Computed values

CaCN2 (calcium cyanamide) (space group #166) by GGA-PBE → volume 14.9 Å³/atom; vs lab value: volume 14.54 Å³/atom (diffraction)
Zr8CN7 (space group #12), B substitutional on N (site 3 of 4), with 14.3% boron by r²SCAN+rVV10 → near-Fermi-level density of states (DOS, window half-width ≈ 0.4 eV) 0.276 states/eV per atom
ZnSnS3 (space group R3c), neutral Zn vacancy, 30-atom cell by HSE (remark: doubtful) → calculated maximum gap around the Fermi energy 0.623 eV, net spin magnetic moment per cell 1.997 μB, max. atomic spin moment ms 0.226 μB
ordered Hf0.5Ti0.5CoSb (space group #160), neutral Co-site vacancy (next to 1 Hf, 4 Sb and 3 Ti), 24-atom cell, μi = μi(pure element) by r²SCAN (remark: doubtful: it includes the strain energy of another functional's geometry) → energy of formation 2.07 eV
ordered Ta2.5Nb0.5CN2 (space group #44) by PET-OMat-S (machine-learned potential) → E_f -0.90 eV per atom
Bi2O2Te (bismuth oxytelluride) (space group #139) by GGA-PBE → near-Fermi-level density of states (DOS, window half-width ≈ 0.4 eV) 0.062 states/eV per atom
beta-tin-type indium antimonide(100) surface (space group #119), 8.7 Å thick film by PBEsol+D3(BJ) → near-Fermi-level density of states (DOS, window half-width ≈ 0.2 eV) 0.510 states/eV per atom
aurostibite (gold diantimonide) by r²SCAN → cell parameter a 6.731 Å; vs lab value: a = 6.64 Å (C2 (pyrite type))
AuMnSn (space group F-43m), neutral Au vacancy, 24-atom cell by rev-vdW-DF2 (remark: doubtful) → net spin magnetic moment per cell 31.96 μB
PdNiSi4(11-20) surface (space group #166), 5.9 Å thick film by GGA-PBEsol → average nearest-neighbor distance ⟨dNN⟩ 2.351 Å, geometric slab thickness excluding atomic radii 4.203 Å, minimum interatomic distance 2.295 Å
AgAl4 (space group C2/m) by GGA-PBEsol → near-Fermi-level density of states (DOS, window half-width ≈ 0.2 eV) 0.349 states/eV per atom
ordered PbTi0.5Hf0.5O3 (space group #25) by DFT-LDA → cell parameter a 3.982 Å, b 7.875 Å, lattice constant c 4.134 Å